At the HSE06 level, the (101) surface of Ta3B2 (space group P4/mbm) (7.2 Å film) (remark: doubtful: it includes the strain energy of another functional's geometry) shows a surface energy of 3.96 J/m2. According to HSE06, a (11-20)-oriented lithium chloride surface (space group P63/mmc) (10.6 Å slab) has an electron affinity of 1.47 eV. At the PBEsol level, a neutral Ga-on-Sb antisite defect (Ga_Sb) in GaGe2Sb (space group I-42d) (32-atom supercell) shows a D(E) averaged from about 0.4 eV below to about 0.4 eV above EF of 0.179 states/eV per atom. At the r2SCAN+D3(BJ) level, SiGeS2 (space group Cm) shows a SiS–GeS mixing energy (Cmc21 endmembers as reference) of 10.05 meV/atom. At the PBEsol level, the (110) surface of MoMn2Ga (space group P4/mmm) (6.3 Å film) (remark: doubtful) shows a D(E) averaged from about 0.2 eV below to about 0.2 eV above EF of 0.893 states/eV per atom, a degree of spin polarisation around EF of -51.04 % and a max. atomic spin moment ms of 1.937 Bohr magnetons. According to LDA, yttrium monoaluminate perovskite (remark: doubtful: it includes the strain energy of another functional's geometry) has a ΔHf of -3.73 eV per atom. In experiments on it, the formation enthalpy is -1813.4 kJ/mol (perovskite, 298 K). At the r2SCAN level, Ta3Nb4N7 (space group P3m1) shows a ΔHf of -1.34 eV per atom. According to LDA, Sr2GeNAs (space group P21/m) (remark: doubtful: it includes the strain energy of another functional's geometry) has a ΔHf of -1.01 eV per atom. According to SevenNet-l3i5+D3(BJ) (machine-learned potential), substitutional Sb on the Te site (Sb_Te) (site 3 of 6) in Cd4Hg3SeTe6 (space group P1) (site fraction 1/12) has a substitution energy E_sub of 0.80 eV. According to r2SCAN, CV2 (space group P-3m1) has a unit-cell parameter a of 2.880 angstrom, a lattice constant c of 4.502 angstrom, a ρ of 5.847 g/cm^3, an avg. NN distance rNN of 2.021 angstrom and a mean interatomic distance between carbon and its 6 nearest neighbouring atoms of 2.021 angstrom. Experiment gives it a = 2.9, c = 4.587 Å (Mo2C type) and a density of 5.75 g/cm³ (Mo2C type, x-ray). At the HSE06 level, substitutional Ge on the Ga site (Ge_Ga) (next to 1 Ga, 1 S and 2 Te) in a sheet of Ga2TeS (site fraction 1/16) shows a theoretical widest gap in the density of states around EF of 1.956 eV and a theoretical E_gap (HOMO-LUMO) of 0.000 eV. According to r2SCAN, a (110)-oriented TiNbMnRu surface (space group F-43m) (6.5 Å slab) (remark: doubtful) has a workfunction of 4.48 eV. According to r2SCAN, a (110)-oriented CoPtNi2Al4 surface (space group P4mm) (4.1 Å slab) has a surface energy of 1.71 J/m2. According to HSE06, tI32-BaGe3 has a theoretical energy band gap of 0.00 eV. In the lab, it shows a band gap of 0 eV (a metal, no gap). At the vdW-DF-cx level, La substituting for Ba in Ba2CaReO6 (space group Fm-3m) (1 in 8) shows a D(E) averaged from about 0.4 eV below to about 0.4 eV above EF of 0.529 states/eV per atom. According to r2SCAN, a neutral Al vacancy (V_Al) (next to 8 Al and 4 Ta) in TiTaAl4 (space group I-4m2) (24-atom supercell) has a D(E) averaged from about 0.4 eV below to about 0.4 eV above EF of 0.445 states/eV per atom. According to PBEsol, a (001)-oriented RhNbO4 surface (space group P2/c) (5.1 Å slab) (remark: doubtful: this method may have relaxed the cell to another structure than the given one) has a theoretical minimum direct band gap of 0.792 eV. According to HSE06, a neutral N interstitial (N_i) in ScIn6GaN8 (space group C2/m) (32-site supercell, all Δμ = 0 relative to the elemental phases) (remark: doubtful: it includes the strain energy of another functional's geometry) has an energy of formation of 2.58 eV. According to BEEF-vdW, Co6CuAg2Al6 (space group Fmmm) has a D(E) averaged from about 0.4 eV below to about 0.4 eV above EF of 0.700 states/eV per atom, a degree of spin polarisation around EF of -47.63 % and a max. atomic spin moment ms of 1.210 Bohr magnetons. According to PBEsol, a (001)-oriented SrP2 surface (space group P21/c) (5.9 Å slab) has an ionization energy of 3.71 eV. At the PBEsol level, HfTi3Pd2 (space group P4mm) shows a ΔHf of -0.47 eV per atom. At the PET-OMAD-S (machine-learned potential) level, CdZnSSe (space group Pmn21) shows a cell volume per atom of 23.5 A^3/atom. According to MS2, a (010)-oriented MgCdS2 surface (space group Pmmn) (10.6 Å slab) has an electron affinity of 3.69 eV. According to r2SCAN+D4, a (110)-oriented Bi3Te2Se2 surface (space group C2/m) (8.3 Å slab) has a theoretical energy band gap of 0.25 eV.